crystal & symmetry & system & measured & functional & remark & result \\
\hline
Br$_4$I$_4$Pd$_3$Pt & P2$_1$, #4 & - & - & an optimally tuned hybrid (PBE-based, with a spin-orbit correction) & - & computed excess of the least direct gap over the band gap, by the optimally tuned hybrid 0.05 eV \\
GaGeSe & P-3m1 & - & - & r2SCAN+D4 & - & density 5.08 g/cm³; energy above competing phases 9 meV/atom \\
Fe$_6$LaPt$_2$Sb$_{24}$Tl & R$\bar{3}$, #148 & - & - & r²SCAN & - & computed band gap 0.57 eV \\
YMnNbO6 & Cm & - & - & r²SCAN & - & net moment 0.00 μB per atom \\
wurtzite GaP & P6$_3$mc, #186 & - & GaP (F-43m): volume = 20.24 Å³/atom (diffraction) & HSE06 & - & volume 20.4 Å³ per atom \\
BaPt$_2$Au intermetallic & R$\bar{3}$m, #166 & (01$\bar{1}$8) surface plane & - & r²SCAN & - & work function 2.86 eV \\
O$_6$Te$_2$Zr & Pa$\bar{3}$, #205 & - & - & PBE0 & - & energy of formation -1.85 eV per atom \\
NbCoB4 & Cmmm & - & - & PBEsol & - & volume 8.2 Å³ per atom \\
YbTc$_2$ intermetallic & P6$_3$/mmc, #194 & - & - & PBEsol & - & net moment 0.00 μB per atom \\
PdSe$_3$Si & C2/m, #12 & (10$\bar{1}$) surface plane & - & r2SCAN+rVV10 & - & surface energy 0.18 J/m² \\
zinc beryllium vanadium oxide ZnBe$_2$V$_2$O$_8$ & P$\bar{3}$, #147 & temperature: 300 & - & Boltzmann equation in the hybrid HSE06 & - & mean lattice thermal conductivity at 300 K by the Boltzmann equation in HSE06 6.06 W/(m K); lattice thermal conductivity in HSE06 at 300 K in the worst direction 5.20 W/(m K); ratio of the best direction's lattice thermal conductivity to the worst's at 300 K by the Boltzmann equation in HSE06 1.25; mean width of the phonons, as a share of their frequency, at 300 K by the Boltzmann equation in HSE06 1.87 %; share of the lattice thermal conductivity that is tunnelling between modes at 300 K by the Boltzmann equation in HSE06 5.65 % \\
scheelite-type GeHfO$_4$ & - & temperature: 300 & - & Boltzmann equation in r2SCAN & - & mean lattice thermal conductivity in r2SCAN at 300 K 12.4 W/(m K); lattice thermal conductivity in its worst direction at 300 K by the Boltzmann equation in r2SCAN 9.65 W/(m K); ratio of the best direction's lattice thermal conductivity to the worst's at 300 K by the Boltzmann equation in r2SCAN 1.43; mean width of the phonons, as a share of their frequency, at 300 K by the Boltzmann equation in r2SCAN 1.08 %; share of the lattice thermal conductivity that is tunnelling between modes at 300 K by the Boltzmann equation in r2SCAN 3.01 % \\
SSe$_8$ & C2, #5 & - & - & r2SCAN+rVV10 & - & density 4.60 g/cm³; energy above competing phases 15 meV/atom \\
Cd$_3$Se$_4$TeZn$_2$ & Imm2, #44 & (010) surface plane & - & r2SCAN+rVV10 & - & surface energy 0.45 J/m² \\
Ge$_3$Te$_2$ & P$\bar{3}$m1, #164 & - & - & r2SCAN+rVV10 & - & density 5.59 g/cm³; energy above competing phases 134 meV/atom; cohesive energy 3.36 eV/atom; states at Fermi level 0.08 per eV per atom \\
indium gallium nitride InGa$_7$N$_8$ & P3m1, #156 & - & - & HSE06 & - & volume 11.7 Å³ per atom \\
CuHgZnGaTe4 & I-4 & temperature: 600, bands: hse06, carriers: holes, doping: 19 & - & r2SCAN's bands fitted to HSE06's (with spin-orbit coupling) & - & band gap of the bands used, in HSE06 with spin-orbit coupling 0.93 eV \\
mercury zinc selenide HgZn$_2$Se$_3$ & Cmc2$_1$, #36 & - & - & r²SCAN & - & shear modulus 23 GPa; Young's modulus 62 GPa \\
cobalt nickel hydride CoNi$_3$H$_8$ & Pm$\bar{3}$m, #221 & (111) surface plane, spin-unpolarized & - & PBEsol & - & surface energy 0.76 J/m² \\
LaAl3Sn2O8 & Pn-3m & (110) surface & - & r²SCAN & may be polar & surface energy 1.02 J/m² \\
manganese zirconium fluoride MnZrF$_6$ & R$\bar{3}$, #148 & - & - & r2SCAN+U+rVV10 & - & net moment 0.00 μB per atom \\
potassium copper selenide K$_2$Cu$_3$Se$_3$ & Cmc2$_1$, #36 & (131) surface plane & - & r2SCAN+rVV10 & - & surface energy 0.34 J/m² \\
LiUCo2B8 & Pmc21 & (121) surface & - & r²SCAN & - & surface energy 2.15 J/m² \\
Ru2GaGe & Fm-3m & - & - & r2SCAN+rVV10 & - & density 10.70 g/cm³; energy above competing phases -3 meV/atom; cohesive energy 5.44 eV/atom; states at Fermi level 0.47 per eV per atom \\